Calculated properties

[LDA] cubic CdS [F4̄3m], (111)-plane biaxial strain: -1.5%: direction-averaged hole mass m_h (harmonic mean) = 0.284 mₑ, strain energy = 3.640 meV atom⁻¹, mean biaxial stress (tension positive) = -1.633 GPa [experiment: unstrained CdS (P63mc): hole mass 0.8 m_e (density-of-states)]
[r2SCAN] NiSe [P63/mmc], on the lattice of NiS: net magnetization = 0.00 Bohr magnetons per atom
[r2SCAN] TiVCN [P3m1]: Debye temperature from elastic constants = 819.8 K
[PBEsol] C15 ZrZn2 [Fd-3m], -3% uniaxial strain along [001], other dimensions held: D(E) averaged from about 0.2 eV below to about 0.2 eV above E_F = 1.194 states/eV per atom, direction-averaged Drude plasma frequency = 3.883 eV, ħω_p,ab = 3.887 eV, Drude ħω_p (c-axis component) = 3.874 eV, ρ_0λ averaged over transport directions = 9.603 10⁻¹⁶ Ω m², ρλ perpendicular to the c-axis = 9.464 10⁻¹⁶ Ω m²
[r2SCAN] Lu [P63/mmc]: ρλ along the c-axis = 6.006 10⁻¹⁶ Ω m²
[RPBE] Ti₂CGe MAX phase, uniaxially strained by -0.75% along [0001]: atomic volume = 13.7 Å3/atom
[r2SCAN] ZrTe [P-6m2]: atomic volume = 24.3 Å3/atom [experiment: volume 23.68 Å³/atom (diffraction)]
[PBEsol] alpha-Pt₂Si: D(E) averaged from about 0.2 eV below to about 0.2 eV above E_F = 0.250 states/eV per atom, mean Fermi velocity ⟨v_F⟩ = 10.52 10⁵ m/s, Hill-averaged shear modulus G_H = 68.69 GPa, polycrystalline Young's modulus (Hill) = 187.5 GPa, elastic stiffness constant C11 = 315.3 GPa, elastic stiffness constant C12 = 218.4 GPa
[r2SCAN] ScC₂ [P6/mmm]: ρλ perpendicular to the c-axis = 8.053 10⁻¹⁶ Ω m², ρλ along the c-axis = 5.755 10⁻¹⁶ Ω m²
[PBEsol] 3C-SiC, uniaxially strained by -1.2% along [110]: calculated band gap = 1.11 eV [experiment: unstrained SiC (β, sphalerite, F-43m): band gap 2.3 eV (298 K)]
[PBEsol] Mo₂IrCu [Pmm2]: softest optical mode frequency at q = 0 (negative if unstable) = 113.1 1/cm
[r2SCAN] RuRh [P3̄m1]: ρλ perpendicular to the c-axis = 4.414 10⁻¹⁶ Ω m², ρλ along the c-axis = 6.407 10⁻¹⁶ Ω m²
[LDA] GaAs, +2.4% strain along the [110] axis, no transverse cell relaxation (remark: without LO-TO splitting): highest Γ-point phonon frequency = 268 1/cm [experiment: unstrained GaAs (F-43m): highest zone-centre phonon 269.1 cm⁻¹ (polycrystal, 295 K, micro-Raman)]
[PET-OMat-S (machine-learned potential)] WMoSi [F4̄3m], cell parameters taken from WRuSi (remark: without LO-TO splitting): highest Γ-point phonon frequency = 291 1/cm
[AM05] AuAg₂Sn [P6̄m2]: atomic volume = 19.0 Å3/atom
[EAM (force field)] TiCuAl [P3m1]: softest optical mode frequency at q = 0 (negative if unstable) = 97.44 1/cm
[PBEsol] RuIrAgCu [P3m1]: atomic volume = 14.0 Å3/atom
[PBEsol] MoCoRhCu [I4̄m2]: Debye temperature from elastic constants = 425.7 K
[PET-OMAD-S (machine-learned potential)] alpha-GeTe, (0001)-plane biaxial strain: -2% (remark: without LO-TO splitting): highest Γ-point phonon frequency = 116 1/cm [experiment: unstrained GeTe (rhombohedral ferroelectric, R3m): highest zone-centre phonon 127 cm⁻¹ (Raman scattering)]
[PBEsol] ordered Hf₀.₅Ti₀.₅Ge [P4/mmm] (remark: without LO-TO splitting): highest Γ-point phonon frequency = 262 1/cm
[SevenNet-l3i5 (machine-learned potential)] CdCS3 [R-3c]: bulk modulus K = 47 GPa
[PBEsol] Ta₃TiC₄ [I4/mmm]: density = 12.39 g/cc, mean nearest-neighbour (NN) spacing = 2.194 Å, lattice parameter a = 4.408 Å, cell length c = 8.813 Å, ⟨d⟩ from the Ti site to its 6 NNs = 2.195 Å
[r2SCAN] TaGe [P63/mmc]: atomic volume = 21.8 Å3/atom
[r2SCAN] IrCuAl₄ [I422]: atomic volume = 15.0 Å3/atom